DFT results

crystal, symmetry, system, theory, remark, result, lab value
h-BN, P63/mmc, +1.6% uniaxial strain along [1-100], GFN1-xTB (tight binding), -, ΔE vs. the undeformed cell 5.561 meV/atom; stress along the uniaxial loading direction (positive for tension) 12.06 GPa, -
HfN₅Nb₂Zr₂, R3m, -, r2SCAN meta-GGA, -, volume per atom 11.4 A^3/atom, -
ordered Hf₀.₅Zr₀.₅O₂, Pc, -, r2SCAN meta-GGA, -, computed bandgap 4.55 eV, -
ordered Sc₀.₇₅Al₀.₂₅N, P4/mmm, -, r2SCAN meta-GGA, -, Voigt–Reuss–Hill shear modulus 171.3 GPa; polycrystalline Young's modulus (Hill) 407.2 GPa; elastic stiffness c11 453.7 GPa; elastic stiffness c12 65.29 GPa; elastic stiffness c13 127.0 GPa, -
CGeSi₂, R3m, +0.5% [0001] uniaxial strain, MACE-MPA-0 (machine-learned potential), doubtful: it relaxed to a cell whose proportions differ from the given one's by over 8%, ΔE vs. the undeformed cell 0.112 meV/atom; stress along the uniaxial loading direction (positive for tension) 0.446 GPa, -
Nb2VN3, P-6m2, at 8 GPa, DFT-LDA, -, unit-cell parameter a 2.836 Å; lattice constant c 8.242 Å; calculated density 8.064 g/cm^3; average nearest-neighbour interatomic distance 2.120 Å; d_min(V–first shell) 2.068 Å; distance from V to its farthest first-shell neighbor 2.068 Å, -
AsBiGaIn, Pmm2, -, PET-OMAD-S (machine-learned potential), -, bulk elastic modulus 45 GPa, -
wurtzite indium(III) arsenide, -, -, GFN1-xTB (tight binding), -, lowest optical-branch frequency at the BZ center (negative for an imaginary mode) 15.10 cm-1, -
CoFe, Cmmm, +0.5% [001] uniaxial strain, PET-OMat-S (machine-learned potential), -, volume per atom 11.4 A^3/atom, unstrained CoFe (Pm-3m): volume = 11.66 Å³/atom (diffraction)
In₃O₆Sc, R3, fixed In₃AlO₆ cell, GGA-PBE, -, average nearest-neighbour interatomic distance 2.068 Å; mean Sc-site bond distance (CN = 6) 2.092 Å, -
Bi2InN3, P-3m1, -, HSE06 hybrid DFT, -, computed bandgap 0.00 eV, -
B1 cesium chloride, -, -0.5% [111] uniaxial strain, GGA-PBEsol, without LO-TO splitting, highest optical phonon frequency at Γ 99 cm-1, "CsCl (Pm-3m): highest zone-centre phonon = 101 cm⁻¹ (film, far-infrared transmission)"